Calculated properties

1. orthorhombic VSnS4 (Cmmm, orthorhombic), at 3 GPa: MACE-MPA-0 (machine-learned potential) volume 20 Å³/atom
2. monoclinic LuTaO4 (lutetium tantalate) (Pc, monoclinic): DFT (LDA) bulk modulus 172 GPa
3. WTaS2Te2, sheet: PET-OMat-S (machine-learned potential) lowest optical phonon at the zone centre (negative if imaginary) 76.56 cm⁻¹
4. trigonal PbSi2C3 (P3m1, trigonal), at 6 GPa: DFT-PBEsol lattice constant a 3.246 Å, lattice constant c 8.086 Å, density 6.737 g/cm³, mean distance to the nearest neighbour 1.910 Å, shortest distance from C to its first shell of neighbours 1.818 Å, longest distance from C to its first shell of neighbours 1.965 Å
5. orthorhombic In2Al2AsSb3 (Pmm2, orthorhombic): DFT-PBEsol lattice constant a 4.405 Å, lattice constant b 4.426 Å, lattice constant c 12.36 Å, density 4.987 g/cm³, mean distance to the nearest neighbour 2.650 Å, shortest distance from In to its first shell of neighbours 2.670 Å
6. Pb2SnHfO6 (P4/mmm): DFT-PBE computed band gap 2.5 eV
7. Pb2SSe, sheet, +2% uniaxial strain in its plane, at right angles to a shortest lattice vector, other dimensions held: DFT (r2SCAN) (remark: doubtful) ionization energy 4.6 eV
8. ScGaAl2N4 (P3m1), -1.5% biaxial strain in the (0001) plane: DFT-PBE hole mass (harmonic mean over directions) 0.775 m_e
9. rock salt magnesium telluride: HSE06@PBE computed smallest direct gap 3.121 eV; vs experiment: MgTe (F-43m): band gap 3.6 eV
10. monoclinic Si11C (Cm, monoclinic), +4.5% shear strain between [010] and [001]: DFT-PBE computed band gap 0.0 eV
11. CuAu-ordered InGaP2 (P-4m2): DFT-PBEsol bulk modulus 75 GPa
12. trigonal Pb6C5Ge (P31m, trigonal): DFT-PBE volume 21 Å³/atom
13. ZrS2 (zirconium disulfide), sheet, +1.5% uniaxial strain along a shortest lattice vector: DFT (LDA) (remark: without LO-TO splitting) highest zone-center phonon frequency 346 cm-1
14. tetragonal TiWO5 (I4mm, tetragonal): DFT-PBE formation energy -2.4 eV/atom
15. monoclinic Ga3AlSbPAs2 (Pm, monoclinic), +1.5% biaxial strain in the (001) plane: PBE0@PBE computed smallest direct gap 1.825 eV
16. monoclinic SbBN2 (C2/m, monoclinic), -1.2% biaxial strain in the (100) plane: B3LYP computed smallest direct gap 1.798 eV
17. rhombohedral Bi2Sb2SeTe5 (R3m, rhombohedral), -1.5% biaxial strain in the (0001) plane: MACE-MPA-0+D3(BJ) (machine-learned potential) volume 31 Å³/atom
18. monoclinic HfZrSn2S8 (C2/m, monoclinic), +0.5% uniaxial strain along [010]: HSE06@PBE computed band gap 1.2 eV
19. trigonal CsKBr2 (P-3m1, trigonal), -0.75% biaxial strain in the (0001) plane: GW (G₀W₀@PBE) computed smallest direct gap 6.634 eV
20. hexagonal La2Y2Si3 (P-6m2, hexagonal), at 1.5 GPa: DFT (r2SCAN) density of states within about 0.2 eV of the Fermi level 0.966 states/eV per atom
21. orthorhombic ZrTiCr2Fe2 (Amm2, orthorhombic), -1% biaxial strain in the (010) plane: DFT-PBE longest distance from Cr to its first shell of neighbours 2.507 Å, strain normal to the (010) plane 0.976 %
22. cubic FeIrMn2 (Fm-3m, cubic): DFT-PBE net magnetic moment 1.8 μB/atom
23. tetragonal ScP2S4I (P4/mmm, tetragonal), at 3 GPa: DFT-PBEsol volume 23 Å³/atom
24. trigonal MoCrC2 (P-3m1, trigonal): DFT-PBE formation energy 0.0 eV/atom
25. cubic cobalt diselenide, +2% uniaxial strain along [111]: PET-MAD-S 1.6 (machine-learned potential) volume 17 Å³/atom; vs experiment: unstrained CoSe2 (Pa-3): volume 16.76 Å³/atom (diffraction)
26. calcite-type chromium borate: DFT-PBEsol lowest optical phonon at the zone centre (negative if imaginary) 265.1 cm⁻¹
27. hexagonal WPCl (P-6m2, hexagonal): PBE+D3(BJ) density of states within about 0.2 eV of the Fermi level 0.653 states/eV per atom
28. orthorhombic CaMgAsCl (Pmm2, orthorhombic): DFT (LDA) volume 23 Å³/atom
29. monoclinic Sc2GeSiO7 (Cm, monoclinic): SevenNet-l3i5 (machine-learned potential) shear modulus (Hill average) 59.58 GPa, Young's modulus (Hill average) 157.5 GPa, Poisson's ratio (Hill average) 0.322, longitudinal speed of sound in a polycrystal 7.819 km/s, transverse speed of sound in a polycrystal 4.009 km/s, elastic Debye temperature 578.8 K
30. Au2SbBi (P4/mmm): DFT-PBE volume 24 Å³/atom
31. orthorhombic HfSi2O6 (C222, orthorhombic): PET-OMAD-S (machine-learned potential) volume 17 Å³/atom
32. rhombohedral Sn2GeSi (R3m, rhombohedral): DFT (LDA) density of states within about 0.2 eV of the Fermi level 0.188 states/eV per atom, mean Fermi velocity 4.734 10⁵ m/s